Calculated properties

| Formula | Symmetry | System | Functional | Remark | Result | measured |
|---|---|---|---|---|---|---|
| C34H28N4 | #12 | at 6 GPa | r2SCAN+D3(BJ) | - | lowest Γ-point phonon frequency excluding acoustic modes (imaginary reported as negative) -90.37 cm^-1 | - |
| MnCoCl3I | #1 | - | PET-OMat-S (machine-learned potential) | not the ground state | lowest Γ-point phonon frequency excluding acoustic modes (imaginary reported as negative) 33.11 cm^-1 | - |
| C6H4F4Br2As2 | #2 | - | PET-MAD-S 1.6+D3(BJ) (machine-learned potential) | - | lowest Γ-point phonon frequency excluding acoustic modes (imaginary reported as negative) 28.38 cm^-1 | - |
| Sc6Sn2C | #164 | - | SevenNet-0 (machine-learned potential) | - | lowest Γ-point phonon frequency excluding acoustic modes (imaginary reported as negative) 62.49 cm^-1 | - |
| Ag3BiSe4 | #215 | - | PET-MAD-S 1.6 (machine-learned potential) | - | lowest Γ-point phonon frequency excluding acoustic modes (imaginary reported as negative) 19.56 cm^-1 | - |
| Ba2FePtO6 | #225 | - | SevenNet-0 (machine-learned potential) | - | lowest Γ-point phonon frequency excluding acoustic modes (imaginary reported as negative) 116.2 cm^-1 | - |
| disodium chromate (Na2CrO4) | #148 | -0.5% biaxial strain in the (0001) plane | GGA-PBEsol | - | lowest Γ-point phonon frequency excluding acoustic modes (imaginary reported as negative) 40.44 cm^-1; mean electronic dielectric constant ε∞ 2.658; zero-frequency electronic refractive index (directional average) 1.630; extraordinary minus ordinary refractive index 0.003 | unstrained Na2CrO4 (Cmcm): refractive index 1.788 (powder, at 589 nm, greatest principal value, grain immersion in white light) |
| BaAgSi6 | #123 | - | GGA-PBEsol | - | lowest Γ-point phonon frequency excluding acoustic modes (imaginary reported as negative) 58.83 cm^-1 | - |
| LaNi4Ga2Al | R-3m | - | GGA-PBEsol | - | lowest Γ-point phonon frequency excluding acoustic modes (imaginary reported as negative) 76.33 cm^-1 | - |
| Ti2FePt9 | #123 | - | r²SCAN | not the ground state | lowest Γ-point phonon frequency excluding acoustic modes (imaginary reported as negative) 65.93 cm^-1 | - |
| Hg2PoTe | P4/mmm | +1% uniaxial strain along [110] | r²SCAN | - | lowest Γ-point phonon frequency excluding acoustic modes (imaginary reported as negative) 18.82 cm^-1 | - |
| ScAlSi2 | #164 | - | MACE-MPA-0 (machine-learned potential) | - | lowest Γ-point phonon frequency excluding acoustic modes (imaginary reported as negative) 107.7 cm^-1 | - |
| Pd5AuP | #123 | - | PET-MAD-S 1.6 (machine-learned potential) | - | lowest Γ-point phonon frequency excluding acoustic modes (imaginary reported as negative) 67.98 cm^-1 | - |
| MgTlO6Cl | P312 | - | GGA-PBEsol | - | lowest Γ-point phonon frequency excluding acoustic modes (imaginary reported as negative) 48.89 cm^-1 | - |
| PdPt6Ni5 | #71 | - | EAM (force field) | - | lowest Γ-point phonon frequency excluding acoustic modes (imaginary reported as negative) 63.96 cm^-1 | - |
| ZrTl2Ga | #139 | - | PET-OMat-S (machine-learned potential) | - | lowest Γ-point phonon frequency excluding acoustic modes (imaginary reported as negative) 47.57 cm^-1 | - |